Simulation summary

| crystal | symmetry | system | expt. | functional | remark | calculated band gap Eg [eV] |
|---|---|---|---|---|---|---|
| LaAlSiO | P63mc | at 2.5 GPa | - | HSE06 hybrid DFT | - | 0.95 |
| As3Ga5In3P5 | No. 25 | - | - | DFT-LDA | - | 0.37 |
| tantalum pentoxide | No. 12 | +0.8% uniaxial strain along [001] | unstrained Ta2O5 (phase not stated): band gap 3.9 eV | evGW@r2SCAN | - | 6.01 |
| YRu2Zn3 | P6/mmm | - | - | r2SCAN meta-GGA | - | 0.00 |
| antimony trisulfide | - | atomically thin sheet | - | HSE06@PBE | doubtful: the cells may differ in a second way, such as a distortion that only some of them made, so their differences needn't come from the stated change | 1.94 |
| In2MnS2Se2 | No. 5 | spins parallel | - | HSE03 | - | 1.70 |
| tetragonal pentatungsten trisilicide | - | at 12 GPa | W5Si3 (I4/mcm) at ambient pressure: band gap 0 eV (a metal, no gap) | r2SCAN meta-GGA | - | 0.00 |
| AuBa2FO2 | No. 166 | - | - | DD-r2SCANH | - | 4.81 |
| As2NiPdY2 | No. 26 | +0.8% uniaxial strain along [010] | - | r2SCAN meta-GGA | - | 0.00 |
| Ge3SnTe4 | No. 166 | - | - | HSE06 hybrid DFT | - | 0.37 |
| AgAl4Ni3 | No. 115 | -0.8% uniaxial strain along [001] | - | r2SCAN meta-GGA | - | 0.00 |
| CuInSiTe4 | No. 82 | - | - | mTASK | - | 1.65 |
| Br2HTl | No. 140 | +1.5% shear strain between [110] and [001] | - | DFT-LDA | - | 2.42 |
| As2BiPSe2Te4 | No. 6 | - | - | HSE06 hybrid DFT | - | 0.47 |
| Cl4CsIn2Tl | No. 10 | on the lattice of RbTlIn2Cl4 | - | HSE06 hybrid DFT | - | 2.75 |
| Hf5Ir | No. 12 | - | - | HSE06 hybrid DFT | - | 0.00 |
| carbon ditelluride | No. 136 | at 0.5 GPa | - | DFT-LDA | - | 0.00 |
| AlO4W | No. 71 | at 10 GPa | - | r2SCAN meta-GGA | - | 0.00 |
| Al4InN2P3 | No. 160 | - | - | HSE06 hybrid DFT | - | 0.62 |
| MnSO4 | Cmcm | +3% shear strain between [010] and [100] | - | LDA+U | - | 3.22 |
| Li2TeCl6 | P-31m | P-31m order with 67% unlike pairs | - | DFT-LDA | - | 2.50 |
| ZnSiSb2 | Pna21 | - | - | DFT-LDA | - | 0.32 |
| CuF8Mg2 | No. 12 | - | - | HSE06 hybrid DFT | - | 1.47 |
| diniobium carbide | No. 164 | +1.5% biaxial strain in the (10-10) plane | unstrained NbC0.5 (alloy, orthorhombic): band gap 0 eV (a metal, no gap) | r2SCAN meta-GGA | - | 0.00 |
| Mn2Co3NiAu2N | Fmm2 | - | - | HSE06 hybrid DFT | - | 0.00 |
| gadolinium fluorosulfide | No. 129 | - | band gap 2.53 eV (optical absorption edge) | HSE06 hybrid DFT | - | 1.83 |
| Fe4IrTi | No. 216 | spins up-up-down-down | - | DFT-LDA | - | 0.00 |
| Cs3RbOI2 | Immm | +2% biaxial strain in the (001) plane | - | HSE06 hybrid DFT | - | 2.03 |
| BaSrMg5Ag5 | Pmmm | - | - | BEEF-vdW | - | 0.00 |
| BePbSTe | No. 119 | - | - | r2SCAN meta-GGA | - | 1.00 |
| barium platinate | No. 194 | on the lattice of BaNiO3 | - | WC | doubtful: the gap is so narrow that the bands may be crossed or inverted | 0.09 |
| MoSe6Te2W3 | No. 25 | +4.5% shear strain between [010] and [001] | - | HSE06@PBE | - | 1.27 |